First-principles data

CdSe in #194 was studied in LDA (remark: doubtful: it includes the strain energy of another functional's geometry), where its energy relative to the wurtzite structure equals 119.9 meV/atom.
Within rev-vdW-DF2, Cd<sub>2</sub>SSe in #115 is found to have a mean electron mass of 0.07 m_e.
WTaCSi in #156 (in the unit cell of WMoCSi) was studied in PBEsol, where its density of states within about 0.2 eV of the Fermi level equals 0.620 states/eV per atom, its mean Fermi velocity equals 2.953 10⁵ m/s, its Drude plasma energy (mean over directions) equals 3.806 eV, its Drude plasma energy (in the basal plane) equals 3.635 eV, its Drude plasma energy (along c) equals 4.128 eV and its resistivity times mean free path, ρλ (mean over directions) equals 11.49 10⁻¹⁶ Ω m².
half-Heusler TiNiSb was studied in PBEsol, where its bulk modulus equals 140 GPa.
B2 YRh in Pm-3m was studied in PBEsol, where its phonon-limited resistivity at 300 K equals 7.3 μΩ cm.
HfZrGeSi in #123 was studied in AM05, where its calculated band gap equals 0.00 eV.
GaBAs<sub>2</sub> in #115 (-2.4% biaxial strain parallel to (001)) was studied in MACE-MPA-0 (machine-learned potential), where its energy relative to the unstrained cell equals 7.079 meV/atom and its mean in-plane stress, positive in tension equals -2.497 GPa.
Within PBEsol, AuCuAl2 in P3m1 (remark: without LO-TO splitting) is found to have a top optical phonon of 340 cm-1.
RbN3 in P4/mmm (at 12 GPa) was studied in r²SCAN, where its volume equals 14.6 Å³/atom.
Within PBEsol, chalcopyrite CuInS<sub>2</sub> (remark: without LO-TO splitting) is found to have a top optical phonon of 319 cm-1. In experiments on it, the highest zone-centre phonon is 328 cm⁻¹ (infrared spectroscopy).
Al<sub>3</sub>GaP<sub>4</sub> in #215 was studied in r²SCAN (remark: doubtful: it includes the strain energy of another functional's geometry), where its energy of formation equals -0.69 eV/atom.
Within PBEsol, B3 BeTe (+1.5% biaxial strain parallel to (001)) is found to have a static permittivity of 8.6.
NaCl-type ScAs (+1% biaxial strain parallel to (001)) was studied in PBEsol, where its volume equals 20.1 Å³/atom. In experiments on unstrained ScAs (Fm-3m), the volume is 20.39 Å³/atom (diffraction).
Ga2S3 in R-3c was studied in PET-OMAD-S (machine-learned potential), where its elastic constant C44 equals 18.14 GPa, its Poisson's ratio (Hill average) equals 0.356, its longitudinal speed of sound in a polycrystal equals 5.449 km/s, its transverse speed of sound in a polycrystal equals 2.574 km/s and its elastic Debye temperature equals 329.0 K.
Within r²SCAN, HfNbC<sub>2</sub> in #123 (remark: doubtful) is found to have a density of states within about 0.4 eV of the Fermi level of 0.279 states/eV per atom.
Within HSE06@PBE, GaAlN<sub>2</sub> in #156 ((0001)-plane biaxial strain: +2.4%, cell clamped out of plane) is found to have a calculated smallest direct gap of 3.778 eV.
Within PBEsol, zinc-blende CdTe in F-43m is found to have a calculated band gap of 0.64 eV. In experiments on CdTe (F-43m), the band gap is 1.5 eV (sphalerite, at Γ).
Within LDA, Mg<sub>4</sub>SiGe in #123 is found to have a calculated band gap of 0.00 eV.
Within r²SCAN, fluorite-type AuGa<sub>2</sub> (-1.2% uniaxial strain parallel to [001]) is found to have a volume of 18.9 Å³/atom. As measured, unstrained AuGa2 (Fm-3m) has a volume of 18.57 Å³/atom (diffraction).
CaCu<sub>2</sub>Si<sub>2</sub> in #139 was studied in r²SCAN, where its resistivity times mean free path, ρλ (along c) equals 10.01 10⁻¹⁶ Ω m².
rock salt TaC (at 8 GPa) was studied in PBEsol, where its phonon-limited resistivity at 300 K equals 13.3 μΩ cm. Experimentally, TaC (NaCl type, Fm-3m) at ambient pressure has a resistivity of 30 μΩ cm.
Within PET-MAD-S 1.6 (machine-learned potential), GaAl<sub>2</sub>AsN<sub>4</sub> in #121 is found to have a lowest optical phonon at the zone centre (negative if imaginary) of 91.70 cm⁻¹.
Within PBEsol, ZnSiN<sub>2</sub> in #166 (+1.6% biaxial strain parallel to (0001)) is found to have a lattice constant a of 2.863 Å, a lattice constant c of 14.79 Å, a density of 5.764 g/cm³, a mean distance to the nearest neighbour of 2.002 Å, a shortest distance from Si to its first shell of neighbours of 1.934 Å and a longest distance from Si to its first shell of neighbours of 1.934 Å.
VNbC in #119 was studied in LDA, where its volume equals 12.5 Å³/atom.
Within PBEsol, O3-NaScO2 in R-3m (at 2 GPa) is found to have a lattice constant a of 3.128 Å, a lattice constant c of 16.05 Å, a density of 3.661 g/cm³, a mean distance to the nearest neighbour of 2.184 Å, a shortest distance from Na to its first shell of neighbours of 2.398 Å and a longest distance from Na to its first shell of neighbours of 2.398 Å. When NaScO2 (R-3m) at ambient pressure is measured, a = 3.166, c = 16.27 Å (diffraction).
NaNCS in #160 was studied in WC, where its calculated smallest direct gap equals 4.320 eV.
Zr<sub>2</sub>HfCN<sub>2</sub> in #139 was studied in PBEsol, where its phonon-limited resistivity at 300 K equals 12.4 μΩ cm.
Within HSE06@PBE, CuAu-ordered InGaP<sub>2</sub> in #115 (+3% biaxial strain parallel to (001)) is found to have a calculated band gap of 1.49 eV. When unstrained InGaP2 (phase not stated) is measured, the band gap is 1.86 eV (lattice-matched to GaAs; varies with ordering).
Within r²SCAN, Ba<sub>2</sub>N in #166 is found to have a resistivity times mean free path, ρλ (in the basal plane) of 26.66 10⁻¹⁶ Ω m² and a resistivity times mean free path, ρλ (along c) of 206.3 10⁻¹⁶ Ω m².
zinc blende ZnTe was studied in PET-OMat-S (machine-learned potential), where its mean lattice thermal conductivity at 300 K equals 14.30 W/(m K) and its mean lattice thermal conductivity at 300 K with a single isotope of each element equals 14.73 W/(m K). When it is measured, the thermal conductivity is 18 W/(m K) (300 K).
Within PBEsol, theta-TaN (+4.5% [0001] uniaxial strain, lateral dimensions fixed) is found to have a density of states within about 0.2 eV of the Fermi level of 0.034 states/eV per atom, an energy relative to the unstrained cell of 52.63 meV/atom and a uniaxial stress, positive in tension of 33.69 GPa.
AlB2-type NbB<sub>2</sub> was studied in PBEsol (remark: without LO-TO splitting), where its top optical phonon equals 809 cm-1.